In2Be3Si6O18 (space group P6/mcc) by DFT (r2SCAN) -> K_0 170 GPa
SrAl2Si4S12 (space group P4/mcc) by r²SCAN+rVV10 -> K_0 23 GPa
α-molybdenum(VI) oxide (space group Pnma) by DFT (r2SCAN) -> K_0 42 GPa
tin(II) telluride (SnTe) (space group Ama2) by r²SCAN+rVV10 -> K_0 24 GPa [expt.: SnTe (cubic, Fm-3m): bulk modulus = 43.5 GPa (300 K)]
Hf2Zr2C3Bi2 (space group P-3m1) by DFT (PBEsol) -> K_0 76 GPa
AlAcN2 (space group Pmmn) by DFT (r2SCAN) -> K_0 160 GPa
Al8Co3BeO16 (space group P63mc) by r²SCAN+U -> K_0 213 GPa
Ca20PbHgSn6As6Se18 (space group P31m) by r²SCAN+rVV10 -> K_0 40 GPa
Nb3Sb2Te5 (space group I-43m) by r²SCAN+rVV10 -> K_0 102 GPa
Mn2Ni5O8 (space group Immm) by DFT (r2SCAN) -> K_0 179 GPa
Ta5In5Ba8O27 (space group P-3m1) by DFT (r2SCAN) -> K_0 162 GPa
Co3Ni2Te8 (space group P-3m1) by DFT (r2SCAN) -> K_0 68 GPa
Pr3Sm2Ge3 (space group I4cm) by DFT (r2SCAN) -> K_0 46 GPa
Th7Co4Si9 (space group P-6) by DFT (r2SCAN) -> K_0 120 GPa
PtSbAs (space group Pca21) by r²SCAN+rVV10 -> K_0 138 GPa
GeSi2N4 (space group R-3) by DFT (r2SCAN) -> K_0 236 GPa
wurtzite silver iodide by r²SCAN+rVV10 -> K_0 32 GPa [expt.: bulk modulus = 24 GPa (β)]
Al3TiN4 (space group Pmn21) by DFT (r2SCAN) -> K_0 195 GPa
LiZnAlS3 (space group Cmc21) by r²SCAN+rVV10 -> K_0 58 GPa
SmTlS2 (space group R-3m) by r²SCAN+rVV10 -> K_0 51 GPa
Al2Te2S (space group Cc) by r²SCAN+rVV10 -> K_0 29 GPa
α-mercuric chromate by r²SCAN+U -> K_0 28 GPa
AlZn2Zr (space group P4/mmm) by DFT (r2SCAN) -> K_0 110 GPa
V2SnO7 (space group Pa-3) by r²SCAN+U+rVV10 -> K_0 57 GPa
MgLiOF (space group P4/mmm) by DFT (r2SCAN) -> K_0 122 GPa
AlMgLa3O7 (space group P63) by r²SCAN+U -> K_0 111 GPa
sodium disilicate (Na2Si2O5) (space group I-4) by DFT (r2SCAN) -> K_0 37 GPa
Al3MgCs4Si4 (space group P-42m) by DFT (r2SCAN) -> K_0 16 GPa
HgMoO4 (space group C2/c) by DFT (r2SCAN) -> K_0 72 GPa
Sn6Fe6Hf (space group P6/mmm) by DFT (r2SCAN) -> K_0 114 GPa
V2MgRb2Cs4PoO8 (space group P-3m1) by DFT (r2SCAN) -> K_0 27 GPa
pyrochlore erbium titanate by r²SCAN+U -> K_0 210 GPa [expt.: bulk modulus = 220 GPa (cubic pyrochlore, powder, high-pressure XRD equation of state)]